Computed values

DFT-PBEsol run on Tb2O3 (space group P-3m1), +2% biaxial strain in the (0001) plane (remark: doubtful: the cells may be in different spin or electronic states, so their differences needn't come from the stated change) finished: volume per atom = 13.7 A^3/atom [observed: unstrained Tb2O3 (C2/m): volume = 14.19 Å³/atom (diffraction)]
mBJ run on Lu2TiNbO7 (space group Cmcm, orthorhombic) finished: magnetization M = 0.09 μ_B/atom
PET-OMat-S (machine-learned potential) run on In4NAs3 (space group P3m1, trigonal) finished: G_VRH = 23.80 GPa, E_VRH = 62.35 GPa, elastic tensor component C11 = 83.26 GPa, elastic tensor component C12 = 40.41 GPa, elastic tensor component C13 = 33.81 GPa, elastic tensor component C33 = 110.8 GPa
mBJ run on Ga2Al4P5As (space group Cm, monoclinic), biaxially strained by +2% in the (001) plane finished: effective mass of electrons = 0.42 m_e
DFT-PBEsol run on SrHOCl (space group P6_3mc, hexagonal), biaxially strained by +1.5% in the (11-20) plane finished: calculated direct band gap = 4.903 eV
PET-MAD-S 1.6 (machine-learned potential) run on CsSrBiBr6 (space group P-31c) finished: volume per atom = 45.1 A^3/atom
PET-OMat-S (machine-learned potential) run on Ba6AlSbAs (space group P-6, hexagonal) finished: volume per atom = 42.2 A^3/atom
PET-OMat-S (machine-learned potential) run on BaCa2Al2Ga2 (space group R-3m, rhombohedral) finished: G_VRH = 26.06 GPa, E_VRH = 61.59 GPa, elastic tensor component C11 = 83.78 GPa, elastic tensor component C12 = 15.49 GPa, elastic tensor component C13 = 17.54 GPa, elastic tensor component C33 = 38.86 GPa
PET-OMat-S (machine-learned potential) run on SrPtPb (space group P213) (remark: without LO-TO splitting) finished: highest-frequency Γ mode without LO–TO splitting = 126 cm^-1
MS1 run on K2NaLaF6 (space group P4/mcc, tetragonal) finished: relative energy vs. I4/m ordering = 54.21 meV atom⁻¹
WC run on UPt (space group Cmcm, orthorhombic), biaxially strained by +3.6% in the (001) plane (remark: doubtful: a label or description may not fit the structure that was computed) finished: magnetization M = 0.59 μ_B/atom [observed: unstrained UPt (CrB type, Cmcm): saturation moment per atom = 0.1 μB (approximate, magnetization)]
DFT-PBEsol run on Fe4Co2PdNi (space group P4mm, tetragonal), under 6 GPa pressure finished: magnetization M = 1.89 μ_B/atom
r2SCAN+D3(BJ) run on C6H6N4O2 (space group P-1) (remark: doubtful: the cell isn't fully relaxed) finished: volume per atom = 9.0 A^3/atom [observed: volume = 9.31 Å³/atom (153 K, diffraction)]
r2SCAN+SOC run on Mo4VN4 (space group I4/m) finished: calculated energy band gap = 0.00 eV
RPA@PBEsol run on CoNi (space group C2/m) (remark: doubtful: it includes the strain energy of another functional's geometry) finished: heat of formation = -0.02 eV per atom
DFT-HSE06 run on Ge4SPoTe2 (space group Fmm2, orthorhombic), biaxially strained by +0.8% in the (001) plane (remark: doubtful: the cell may not be fully relaxed) finished: unit cell dimension c = 8.882 Å, density = 5.984 g/cm³, maximum distance from Po to its first-shell neighbors = 3.150 Å, relative change in the (001) interplanar spacing = -0.152 %
r2SCAN+rVV10 run on BaMg3O4 (space group Cmmm, orthorhombic) finished: effective mass of electrons = 0.32 m_e
DFT (LDA) run on Sr2PtGe (space group R3m) finished: minimum optical phonon frequency ω_min at the Γ point (imaginary modes negative) = 79.09 cm^-1
r2SCAN+D3(BJ) run on As8SeS5 (space group C2/m) finished: As-site bond length averaged over the 6 nearest neighbours = 2.809 Å
PET-OMat-S (machine-learned potential) run on Ni2Ag2Sn3 (space group Amm2) finished: minimum optical phonon frequency ω_min at the Γ point (imaginary modes negative) = 33.61 cm^-1
vdW-DF3-opt2 run on HgS (space group R3m, rhombohedral) (remark: doubtful: it includes the strain energy of another functional's geometry) finished: heat of formation = -0.21 eV per atom [observed: HgS (P3121): formation enthalpy = -58.2 kJ/mol (298 K, red form)]
DFT (LDA) run on Ag2HfCl6 (space group R-3, rhombohedral) finished: elastic tensor component C33 = 50.45 GPa, elastic tensor component C44 = 9.65 GPa, VRH Poisson's ratio = 0.359, polycrystalline longitudinal sound velocity = 3.075 km s⁻¹, polycrystalline transverse sound velocity = 1.440 km s⁻¹, θ_D from elastic constants = 172.4 K
DFT-PBEsol run on CuAlSiTe4 (space group I-4), -3% biaxial strain in the (001) plane finished: calculated direct band gap = 0.987 eV
WC run on HgO (space group Pm-3m) finished: electronic DOS in a window of about ±0.2 eV centered on the Fermi energy = 0.485 states/eV per atom, ⟨v_F⟩ = 1.839 10⁵ m/s
SCAN+rVV10 run on Rb4AuI2Cl (space group P-1) (remark: doubtful: it includes the strain energy of another functional's geometry) finished: heat of formation = -1.54 eV per atom
DFT-r2SCAN run on tetragonal tungsten bronze K3Li2Nb5O15 (space group P4/mbm, tetragonal), biaxially strained by -1.5% in the (110) plane finished: hole effective mass m_h* harmonically averaged over directions = 2.028 m_e, E_strain = 7.155 meV atom⁻¹, mean in-plane normal stress in the tension-positive convention = -6.114 GPa
rVV10 run on C10H8N2 (space group P2_1/c, monoclinic) finished: volume per atom = 10.1 A^3/atom [observed: volume = 10.67 Å³/atom (100 K, diffraction)]
r2SCAN+rVV10 run on PtZn7Ag (space group Fmm2) finished: electronic DOS in a window of about ±0.2 eV centered on the Fermi energy = 0.234 states/eV per atom
DFT-r2SCAN run on ordered Si0.4Ge0.6 (space group R3m, rhombohedral), under 6 GPa pressure finished: calculated energy band gap = 0.62 eV [observed: Si0.4Ge0.6 (alloy, amorphous): optical gap = 1.41 eV (film, hydrogenated alloy)]
DFT-r2SCAN run on SrLa2Pd9 (space group R-3m, rhombohedral), under 12 GPa pressure finished: volume per atom = 17.8 A^3/atom
rVV10 run on C2H6Cl5TaTe (space group Cmc2_1, orthorhombic), under 4 GPa pressure finished: volume per atom = 14.8 A^3/atom [observed: C2H6Cl5TaTe (Cmc21) at ambient pressure: volume = 17.25 Å³/atom (100 K, diffraction)]
DD-r2SCANH run on AgAlTe2 (space group I-42d), at 3 GPa finished: calculated energy band gap = 2.52 eV [observed: AgAlTe2 (chalcopyrite, I-42d) at ambient pressure: band gap = 2.35 eV]